As measured, KN3 (I4/mcm) has a volume of 16.62 Å³/atom (diffraction). We ran PBEsol on KN3 [P4/mmm] and found that its volume is 17 Å³/atom.
When tetragonal Zr₃Pt₄As₄ (zirconium platinum arsenide) [#121] (fixed Zr₃Pt₄Sb₄ cell) is calculated with PBEsol (remark: doubtful: the gap is so narrow that the bands may be crossed or inverted), the theoretical band gap is 0.1 eV.
We ran r²SCAN+D3(BJ)-ATM on rhombohedral Hg1 Se1 Te3 Zn3 [#160] (fixed HgZn₃STe₃ cell) and found that its theoretical band gap is 0.3 eV.
We ran r²SCAN+rVV10 on orthorhombic As4 Ba1 Cr2 Cu2 Sr1 [#21] (remark: doubtful: it includes the strain energy of another functional's geometry) and found that its energy of mixing from BaCuCrAs2 and SrCuCrAs2 in the I-4m2 structure is 5.427 meV/atom.
When orthorhombic intermetallic Ti₂PtAl₅ [#65] is calculated with rev-vdW-DF2, the formation energy is -0.6 eV/atom.
When Ga4TeSe2S [Pm] is calculated with r²SCAN+D3(BJ), the mean electron effective mass is 0.26 m_e.
When PbFCl-type SrFI is calculated with SCAN (remark: doubtful: it includes the strain energy of another functional's geometry), the formation energy is -3.2 eV/atom.
When tetragonal BaRu₂C₂ (barium ruthenium carbide) [#139] is calculated with HSE06, the volume is 16 Å³/atom.